Computed values

compound & symmetry & case & measured & functional & remark & result \\
\hline
Ta2W2CN3 & Imm2 & +2.4% uniaxial strain along [100] & - & r²SCAN & - & cell volume per atom 10.8 Å³/atom \\
ordered Sn0.5Ge0.5S & #8 & - & - & revPBE & without LO-TO splitting & highest optical phonon frequency at Γ 231 1/cm \\
A15 Nb3Ge & Pm-3n & - & - & RPBE & - & DOS within ~0.2 eV of EF 1.366 states/eV per atom \\
ordered NiGe0.5Si0.5 & #4 & -1% biaxial strain in the (001) plane & - & PET-OMat-S (machine-learned potential) & - & cell volume per atom 12.3 Å³/atom \\
In2NiF4 & #139 & - & - & r²SCAN & not the ground state & computed electronic band gap 2.16 eV \\
GdNi4Si2 & #136 & - & - & PBE+U & - & lattice parameter along the a axis 7.241 Å; c-axis length 3.641 Å \\
ordered Sn0.125Si0.875C & #156 & - & - & PET-OMat-S (machine-learned potential) & - & cell volume per atom 11.2 Å³/atom \\
CsCu2Cl3 & Cmcm & +0.8% biaxial strain in the (001) plane & - & GGA-PBEsol & - & CBM effective mass 0.40 m_0 \\
manganese tungstate & #65 & no spin & MnWO4 (P2/c): volume 11.53 Å³/atom (diffraction) & GGA-PBEsol & - & cell volume per atom 9.9 Å³/atom \\
NaAg2BiS4 & #121 & - & - & SevenNet-l3i5 (machine-learned potential) & - & cell volume per atom 26.7 Å³/atom \\
Bi6TeSe5 & #156 & -0.5% biaxial strain in the (0001) plane & - & GFN1-xTB (tight binding) & - & cell volume per atom 27.3 Å³/atom \\
ordered W0.5Mo0.5S2 & #187 & - & W0.5Mo0.5S2 (alloy, P63/mmc): band gap 1.4 eV (photoluminescence at ambient conditions) & B3LYP & - & computed electronic band gap 1.82 eV \\